DFT-r2SCAN run on HfZr5N5 (space group #12), (100) surface, t_film = 9.6 Å finished: electron work function = 2.95 eV
GAM run on Y2FePt3Ge4 (space group P-4m2), neutral Y-on-Pt antisite (4-fold site), 30-atom cell (remark: doubtful) finished: M_tot per cell = 6.803 Bohr magnetons
DFT-r2SCAN run on Mn4CoPt3 (space group #47) finished: DOS within ~0.4 eV of EF = 0.357 states/eV per atom, spin polarization P close to the Fermi level = 24.13 %, maximum spin magnetic moment on a single atom = 3.971 Bohr magnetons
PET-OMAD-S (machine-learned potential) run on BaAu2SnSb (space group #119), (100) surface, t_film = 7.1 Å finished: E_surf = 0.64 J/m2
DFT-HSE06 run on RuNi2Al3 (space group #123), (101) surface, t_film = 8.4 Å finished: DOS within ~0.2 eV of EF = 0.312 states/eV per atom
DFT (LDA) run on BaSrSi3 (space group #38) (remark: doubtful: it includes the strain energy of another functional's geometry) finished: mixing energy relative to Sr2Si3 and Ba2Si3 in the Cmcm structure = 11.13 meV atom⁻¹
DFT-r2SCAN run on Zr3AlS (space group #63), neutral zirconium vacancy (V_Zr) (15-fold site), 30 atoms per supercell finished: DOS within ~0.4 eV of EF = 0.640 states/eV per atom
DFT-PBEsol run on Ti5Te4 (space group #87) finished: mean atomic volume = 20.7 Å^3/atom; vs lab value: volume 21.65 Å³/atom (diffraction)
DFT (LDA) run on Al2Fe25 (space group #139), middle dopant–dopant configuration (remark: doubtful: it includes the strain energy of another functional's geometry) finished: energy change ΔE on forming the pair from isolated defects = -12.31 eV
DFT-r2SCAN run on orthorhombic perovskite BaPbO3, neutral antisite lead on the barium sublattice (Pb_Ba), 30 atoms per supercell finished: mean radial shift ⟨Δr⟩ of the defect's first neighbours (negative if inward) = -0.169 Å, maximum change in position of a host atom = 0.196 Å
B3LYP run on RbTlZn2Sb2 (space group #164) finished: computed maximum gap around the Fermi energy = 1.366 eV, computed E_LUMO − E_HOMO = 1.366 eV
DFT-PBEsol run on La2WO6 (space group #14), neutral oxygen vacancy (V_O) (site 1 of 3), vs. pure elements, 36 atoms/cell finished: formation enthalpy = 5.72 eV
vdW-DF-cx run on SnGeSe2, sheet finished: ionization energy = 4.33 eV
HSEsol run on Ni6GeTe2 (space group #107), (100) surface, t_film = 5.5 Å finished: computed VBM–CBM gap = 0.00 eV
HSE12s run on scrutinyite (PbO2), (010) surface, t_film = 5.9 Å finished: computed VBM–CBM gap = 1.63 eV; vs lab value: bulk PbO2 (β, P42/mnm): optical gap 1.7 eV
DFT-r2SCAN run on TaPd2 (space group Immm), (010) surface, 7.7 Å film finished: E_surf = 2.61 J/m2
r2SCAN+D3(BJ) run on Ca2Ir4ZnP3 (space group #115), neutral phosphorus vacancy (V_P) (5-fold site), vs. pure elements, 30 atoms/cell (remark: doubtful: it includes the strain energy of another functional's geometry) finished: formation enthalpy = 3.35 eV
DFT-HSE06 run on BaAuIn2Ge (space group #107), (100) surface, t_film = 9.3 Å finished: computed VBM–CBM gap = 0.00 eV
DFT-HSE06 run on RbSr2BiO5 (space group #71) finished: cell length a = 4.225 Å, unit cell dimension b = 6.320 Å, c-axis length = 11.54 Å, density = 5.922 g/cm³, mean NN distance = 2.282 Å, shortest interatomic distance = 2.085 Å
DFT-r2SCAN run on ScBi3S6 (space group #148) finished: computed maximum gap around the Fermi energy = 2.032 eV, computed E_LUMO − E_HOMO = 2.032 eV
DFT-r2SCAN run on RbCl2F (space group #8), (010) surface, t_film = 9.2 Å finished: electron affinity (EA) = 3.48 eV
HSE12 run on In6P2As3Sb (space group #10), neutral arsenic vacancy (V_As) (site 1 of 2), 24 atoms per supercell finished: DOS within ~0.4 eV of EF = 0.277 states/eV per atom
DFT-PBEsol run on HfPtCuIn (space group #216), (110) surface, t_film = 6.8 Å finished: E_surf = 1.63 J/m2
DFT-PBEsol run on ZrNi2Si2 (space group #139), silicon-site gallium (Ga_Si), dopant: Ga, 10% finished: DOS within ~0.4 eV of EF = 0.635 states/eV per atom